Computed values

the Bethe-Salpeter equation (on r²SCAN's bands) gives tetragonal ThNCl (P4/nmm) an Eb^BSE (lowest singlet exciton) of 0.299 eV and an energy of the lowest singlet exciton relative to the lowest triplet of 21.0 meV.
DD-r²SCANH gives trigonal K2TiF6 (P-3m1) a calculated bandgap of 10.56 eV.
r2SCAN gives RuRh3As12 (R-3) (remark: metallic, and in good metals electrons carry most of the heat) an average sound velocity vm of 3.62 km s⁻¹, a highest acoustic velocity v_max over all propagation directions of 5.76 km s⁻¹, a min. single-crystal sound speed (all directions) of 3.21 km s⁻¹, a longitudinal acoustic impedance of the polycrystalline aggregate of 40.3 MRayl and an amorphous limit of the lattice thermal conductivity at 300 K from the Cahill model of 0.85 W/(m·K).
HSE06 predicts that tetragonal CsBa2I4Cl (I4/mcm) has a calculated direct gap Eg^dir of 4.57 eV.
r²SCAN+rVV10 gives RbAu (Cmcm) a largest principal effective mass of holes of 0.74 m_0, a splitting between the top two valence bands at the VBM of 2.57 eV, a minimum interband spacing to the next-higher band over near-edge electron states of 1.58 eV and a smallest separation ΔE_min to the next band for near-edge hole states of 2.36 eV.
GW (G₀W₀@r²SCAN) gives cubic NaIrS2 (Fd-3m) (start: r²SCAN) a calculated bandgap of 2.24 eV.
r²SCAN+rVV10 gives orthorhombic Na5SbS4Cl2 (Amm2) a calculated density of 2.40 g/cm^3, an E_hull (compound itself excluded from the hull) of 33 meV atom⁻¹ and an atomisation energy per atom of 3.26 eV atom⁻¹.
r²SCAN+rVV10 gives rhombohedral Li2IrPt (R-3m) a magnetic moment per atom of 0.00 μB/atom.
r2SCAN gives Cu3MgS8 (C2/m) an energy width ΔE of the transparent range above the lowest plasmon resonance of 0.00 eV, a width of the hyperbolic energy window of 0.00 eV, a C* (CIE L*C*h) of 22, a L* colour parameter of 39, an a* value of 2 and a CIELAB b* of -21.
r²SCAN+rVV10 predicts that orthorhombic TeO2 (Fdd2) has an average volume per atom of 15.4 Å³/atom. Measurements on TeO2 (P41212) find a volume of 14.70 Å³/atom (diffraction).
r2SCAN gives TaH (P63mc) a formation energy of -0.05 eV atom⁻¹.
PBEsol gives Rh2CoAl (Fm-3m) a phonon-limited electrical resistivity at 300 K in the lowest-resistivity direction of 6.85 uOhm cm, an average phonon-limited current spin polarization of 95 %, an absolute value of the average spin polarisation of the phonon-limited current of 95 % and a maximum current spin polarization in any direction (electron–phonon scattering only) of 95 %.
r2SCAN predicts that cubic Pr3InO (Pm-3m) has a calculated density of 7.28 g/cm^3, an E_hull (compound itself excluded from the hull) of -78 meV atom⁻¹ and an electronic DOS g(EF) of 0.45 per eV per atom.
r²SCAN+rVV10 predicts that YCr2Ga (Fm-3m) has an average volume per atom of 18.0 Å³/atom.
phonons alone in PBEsol, at 300 K predicts that tetragonal SrRhAl4Si2 (P4/mmm) has a 300 K mean free path of conduction electrons of 12.5 nm.
r2SCAN predicts that rhombohedral Li2ZnF4 (R-3) has an average volume per atom of 12.8 Å³/atom.
PBE gives cubic RuBe (Pm-3m) a formation energy of -0.16 eV atom⁻¹.
r2SCAN predicts that cubic ZrVO3(PO4) (P213) has a magnetic moment per atom of 0.00 μB/atom.
r²SCAN, Reuss's bound at 300 K gives tetragonal LaRu2P2 (I4/mmm) a BR (300 K, r2SCAN) of 110 GPa. Measurements on it find a bulk modulus of 105 GPa (ThCr2Si2-type tetragonal (uncollapsed), single crystal, high-pressure single-crystal x-ray diffraction).
r2SCAN gives hexagonal Hf5Ga3H (P63/mcm) an average volume per atom of 17.2 Å³/atom.
r2SCAN predicts that tetragonal Zr2WGe2 (P4/mbm) has a calculated density of 9.57 g/cm^3, an E_hull (compound itself excluded from the hull) of 59 meV atom⁻¹, an atomisation energy per atom of 6.06 eV atom⁻¹ and an electronic DOS g(EF) of 0.27 per eV per atom.
HSE06 predicts that hexagonal Ca4Cu3In2P5 (P-6m2) has a magnetic moment per atom of 0.00 μB/atom.
r2SCAN gives triclinic Lu3Al2F15 (P-1) (remark: without LO-TO splitting) an ω_max(Γ) of 666 cm^-1.
r2SCAN predicts that tetragonal Pr3Nb2N6 (I4/mmm) has an average volume per atom of 14.9 Å³/atom.
r²SCAN+rVV10 predicts that cubic PtBi2 (Fm-3m) has a solar absorptivity of a planar surface of 35 %.
HSE06 predicts that tetragonal Mg6SbPN2 (P4/mmm) has a calculated direct gap Eg^dir of 1.93 eV and a calculated band gap in the presence of spin-orbit coupling of 1.75 eV.
r²SCAN+rVV10 gives BaPtBi (P-6m2) a formation energy of -0.86 eV atom⁻¹.
PBEsol gives Li2CaMg2Tl5 (P4/mmm) (wavelength: 300, thickness: 10) a minimum plasma energy over polarizations of 5.87 eV, an intermediate principal plasma energy normalized to the largest of 1, a reflectivity R(λ = 300 nm) of 68 %, a plasmonic quality factor −ε1/ε2 at 300 nm of 1.49, a L* colour parameter of 91 and an a* value of 5.
r2SCAN gives triclinic CdTh(PO4)2 (P-1) an average volume per atom of 11.8 Å³/atom.
HSE06 predicts that AgBiOSe (P4/nmm) has a formation energy of -0.63 eV atom⁻¹.
r2SCAN predicts that orthorhombic V2Ni3P3 (Amm2) has a maximum atomic magnetic moment μ_max of 0.99 Bohr magnetons, a saturation magnetisation μ_0M_s of 0.00 T, a spin polarization ratio at the Fermi energy (absolute value) of 0.0 % and a min(E_non-FM) − EFM of -52 meV per magnetic atom.
r2SCAN predicts that NaGaSe2 (I-42d) has a calculated bandgap of 2.40 eV.